[r2SCAN meta-GGA] monoclinic Mg₆CdHgF₁₆ [C2/m]: energy of mixing from Mg3CdF8 and Mg3HgF8 in the P2/m structure = 0.925 meV/atom
[DFT (PBE)] nantokite (copper(I) chloride), (110) slab, 17.3 Å film (remark: doubtful: the cells may differ in a second way, such as a distortion that only some of them made, so their differences needn't come from the stated change): mean distance to the nearest neighbour = 2.258 Å, distance between the film's outermost nuclei = 17.19 Å, shortest distance between two atoms = 2.230 Å
[LAK] silicon-XII (10-11), 15.1 Å film, hydrogen-capped: electron affinity = 3.74 eV
[DFT-LDA] TiSi [Cmmm]: lattice constant a = 3.587 Å, lattice constant b = 4.087 Å, lattice constant c = 3.766 Å, density = 4.569 g/cm³, mean distance to the nearest neighbour = 2.600 Å, shortest distance between two atoms = 2.600 Å [experiment: TiSi (Pnma): density 4.21 g/cm³ (X-ray)]
[SCAN] rhombohedral HgSiN₂ [R3m] (remark: doubtful: the average over energy may be far from the value at the Fermi level itself, and can even change the other way): density of states within about 0.4 eV of the Fermi level = 0.075 states/eV per atom
[DFT-LDA] rhombohedral Sc₂In₂AlGa₃O₁₂ [R3] (remark: doubtful: it includes the strain energy of another functional's geometry): energy of formation = -2.64 eV per atom
[HSEsol] Pt₂GeSi, (001) surface slab, about 11 Å thick (on the ordered crystal's own axes): calculated band gap = 0.00 eV
[DFT (PBEsol)] RbCl [Pm-3m], (110) surface, 16.5 Å film: mean distance to the nearest neighbour = 3.343 Å, distance between the film's outermost nuclei = 13.72 Å, shortest distance between two atoms = 3.318 Å
[PW91] In2GaTe3 [Immm]: density of states within about 0.2 eV of the Fermi level = 0.443 states/eV per atom
[MACE-MPA-0 (machine-learned potential)] orthorhombic CoCuSi₂ [Pmc2₁]: volume = 12.3 Å³ per atom
[DFT (PBE)] LiMnNbO4 [P4322]: lattice constant a = 6.154 Å, lattice constant c = 8.695 Å [experiment: a = 6.186, c = 8.531 Å (powder, X-ray diffraction)]
[DFT (PBE)] NbO [Pm-3m], N substituting for O, 1 in 12: density of states within about 0.4 eV of the Fermi level = 0.356 states/eV per atom
[DFT (PBEsol)] trigonal MoP (molybdenum phosphide) [P3m1], neutral P antisite on the Mo site, under +2.4% of biaxial strain in the (0001) plane, 36-atom cell: density of states within about 0.4 eV of the Fermi level = 0.448 states/eV per atom
[PBE+D3(BJ)] 2H-tantalum disulfide [P6₃/mmc], isolated sheet, 5 layers: work function = 5.93 eV [experiment: TaS2 (P63/mmc): work function 5.6 eV]
[HSE06@PBE] monoclinic lanthanum tantalate, Mo on the Ta site, 1 in 4: calculated widest gap near the Fermi level = 2.573 eV, calculated gap between filled and empty levels = 1.605 eV, net spin moment of the cell = 1 μB, largest spin moment on one atom = 0.737 μB
[HSE06@PBE] GeSi2N4 [P21/m], (010) surface, 5.9 Å film: calculated smallest direct gap = 2.956 eV
[DFT (PBEsol)] tetragonal Ca₂ScVO₆ [I4/m]: energy of formation = -3.06 eV per atom
[rev-vdW-DF2] monoclinic TaNO [C2/m]: calculated smallest direct gap = 2.521 eV [experiment: smallest direct gap 2.59 eV (powder, optical)]
[DFT (PBEsol)] monoclinic BaSrTi₂O₆ (BST50) [Cm], neutral interstitial O, 30-atom cell: largest shift of a host atom = 0.946 Å
[DFT-LDA] monoclinic W₃MoSi₈ [P2/m], As on the Si site (site 1 of 4), 12.5% As: density of states within about 0.4 eV of the Fermi level = 0.210 states/eV per atom
[DFT (PBEsol)] In4AlAs5 [R3m] (remark: without LO-TO splitting): top optical phonon = 350 cm⁻¹
[rVV10] rhombohedral GeBi₂Te₄ [R-3m], isolated sheet, 1 layer: electron affinity = 4.40 eV
[PBE+D4] AlSb [F-43m], (110) surface, 8.7 Å film: calculated smallest direct gap = 1.270 eV [experiment: bulk AlSb (F-43m): smallest direct gap 2.3 eV (300 K)]
[DFT (PBEsol)] HfSi4C5 [I-4], neutral C vacancy (next to 4 Si), 40-atom cell, from the pure elements: defect formation energy = 3.45 eV
[DFT (PBE)] tetragonal NiPb₃P₄ (100) [I-42m], 5.9 Å film: density of states within about 0.2 eV of the Fermi level = 0.680 states/eV per atom
[DFT-LDA] orthorhombic InGaAlAs₃ (010) [Imm2], 4.1 Å film: electron affinity = 3.97 eV
[r2SCAN meta-GGA] orthorhombic WCr₂Si₆ [C222] (remark: doubtful: it includes the strain energy of another functional's geometry): energy of formation = -0.22 eV per atom
[PBEsol+D3] hexagonal InTe (indium monotelluride) [P6₃/mmc], As on the Te site, 1 in 16 (remark: doubtful): net spin moment of the cell = 0.016 μB, largest spin moment on one atom = 0.001 μB
[r2SCAN meta-GGA] GaSn, (100) film, about 11 Å thick: density of states within about 0.2 eV of the Fermi level = 0.471 states/eV per atom
[DFT (PBEsol)] InGaP2 [P3m1], (11-20) surface, 4.0 Å film: ionization potential = 5.69 eV
[GFN1-xTB (tight binding)] hexagonal ZrMoS₄ [P-6m2], Cl on the S site (next to 3 Zr), under -1.6% of biaxial strain in the (0001) plane, 1 in 16: density of states within about 0.4 eV of the Fermi level = 0.271 states/eV per atom
[DFT (PBE)] α-quartz silica (0001) [P3₂21], 7.4 Å film: mean distance to the nearest neighbour = 1.592 Å, distance between the film's outermost nuclei = 6.662 Å, shortest distance between two atoms = 1.526 Å